Calculated properties

Calculations on AgRb2GaF6 (No. 164) with DFT-r2SCAN yield a low-frequency dielectric constant of 5.3.
Calculations on ZnV2O6 (zinc metavanadate) (No. 5) with DFT-PBEsol (remark: doubtful: a label or description may not fit the structure that was computed) yield a low-frequency dielectric constant of 12.3. In experiments on ZnV2O6 (C2/m), the static permittivity is 14.6 (polycrystal, microwave dielectric measurement).
With DFT-r2SCAN, we obtain for CuInSe2 (copper indium diselenide) (No. 121) a low-frequency dielectric constant of 10.2. Experimentally, CuInSe2 (I-42d) has a static permittivity of 13.6 (low frequency).
With GAM, we obtain for HP3-silicon disulfide a low-frequency dielectric constant of 7.0.